compound	space group	system	theory	remark	result	experiment
MgCuO2	P3m1, No. 156	P3m1 atomic arrangement with 38% mixed pairs	PBE+U	doubtful	largest atomic spin magnetic moment 0.747 Bohr magnetons	-
CuCrHfSe4	P2/m	-1% uniaxial strain along [001]	PBEsol	-	largest atomic spin magnetic moment 2.815 Bohr magnetons; E(ε) − E(0) 0.531 meV atom⁻¹; uniaxial stress (tension positive) -0.838 GPa	-
HfTi2VS8	Pmmm, No. 47	(100) biaxial strain, ε = -1%	PBE	-	largest atomic spin magnetic moment 1.015 Bohr magnetons; E(ε) − E(0) 1.562 meV atom⁻¹; avg. in-plane stress (+ = tension) -1.300 GPa	-
Y3Co13C2	P6/mmm, No. 191	-	PBE	-	largest atomic spin magnetic moment 1.570 Bohr magnetons	-
EuPdPtAs2	P4/nmm	+3% biaxial strain in the (001) plane, other dimensions held	PBE	-	largest atomic spin magnetic moment 6.514 Bohr magnetons; E(ε) − E(0) 19.95 meV atom⁻¹; avg. in-plane stress (+ = tension) 5.160 GPa	-
GdReO4Cl	P-1, No. 2	-	PBE+U	-	largest atomic spin magnetic moment 6.870 Bohr magnetons	-
V4Tl3O8	Pmmn, No. 59	-	r2SCAN	-	largest atomic spin magnetic moment 1.720 Bohr magnetons	-
MnS	P63/mmc, No. 194	uniaxial strain ∥ [11-20]: -2.4%, transverse dimensions constant	HSE03	-	largest atomic spin magnetic moment 4.246 Bohr magnetons	unstrained MnS (α, Fm-3m): ordered moment 5 μB (for Mn, 4.2 K)
K6CoO4	P63mc	-	r2SCAN	-	largest atomic spin magnetic moment 2.550 Bohr magnetons	-
MgMn5O7F	R3m	-	r2SCAN	-	largest atomic spin magnetic moment 4.520 Bohr magnetons	-
Cr2OSeCl2	Pmm2, No. 25	-	rev-vdW-DF2	-	largest atomic spin magnetic moment 3.050 Bohr magnetons	-
Pb2FeTaO6	Fm-3m, No. 225	-	r2SCAN	-	largest atomic spin magnetic moment 3.964 Bohr magnetons	Pb2FeTaO6 (alloy, R3m): ordered moment 3.08 μB (for Fe, 10 K, neutron powder diffraction)
Ba6SrV10	R-3m, No. 166	-	PBE	-	largest atomic spin magnetic moment 0.000 Bohr magnetons	-
Sr2MnSn2O7	P-421m, No. 113	-	PBE+U	-	largest atomic spin magnetic moment 4.550 Bohr magnetons	-
double perovskite Ba2NiWO6	-	-	revPBE	-	largest atomic spin magnetic moment 1.606 Bohr magnetons	ordered moment 2.3 μB (perovskite, for Ni, neutron diffraction)
CdCl2-type NiCl2	R-3m, No. 166	-	revPBE+U	-	largest atomic spin magnetic moment 1.729 Bohr magnetons	ordered moment 2.11 μB (for Ni)